First-principles data

Formula & Space group & System & Functional & Remark & Result & measured \\
\hline
monoclinic intermetallic PtAg$_{3}$ & C2/m & - & HSE & - & softest optical mode frequency at q = 0 (negative if unstable) 74.78 cm^-1 & - \\
gamma-CuI & F$\bar{4}$3m & P = 0.5 GPa & GGA-PBEsol & - & unit-cell edge length a 5.918 Å; mass per unit volume 6.104 g/cm³; average nearest-neighbor distance 2.563 Å; min. I–1NN distance 2.563 Å; d$_{max}$ from I to its first coordination shell 2.563 Å; relative volume variation -0.942 % & CuI (zincblende, F-43m) at ambient pressure: a = 6.06 Å, density 5.667 g/cm³ \\
Ta2O5 & Cmmm & +1.2% biaxial strain in the (100) plane & MVS & - & theoretical band gap 2.94 eV & unstrained Ta2O5 (Amm2): band gap 4.0 eV (powder, diffuse reflectance) \\
trigonal Mo$_{3}$AlCN & P$\bar{3}$m1 & - & PET-OMAD-S (machine-learned potential) & doubtful: it relaxed to a cell whose proportions differ from the given one's by over 8% & heat of formation -0.21 eV/atom & - \\
orthorhombic Ti$_{3}$Fe$_{3}$Ir$_{3}$InGa$_{2}$ & Imm2 & - & GGA-PBEsol & - & heat of formation -0.56 eV/atom & - \\
monoclinic scandium selenide (Sc$_{2}$Se$_{3}$) & P2$_{1}$/m & - & r²SCAN & - & ε$_{s}$ 17.2 & - \\
Cs2Hg3Pb2S8 & P-1 & - & GGA-PBEsol & - & conduction-band effective mass 0.51 m_e & - \\
tetragonal tantalum aluminum gallium germanide (Ta$_{8}$AlGaGe$_{2}$) & P422 & - & DFT-LDA & - & DOS near E$_{F}$ (about ±0.4 eV) 0.613 states/eV per atom & - \\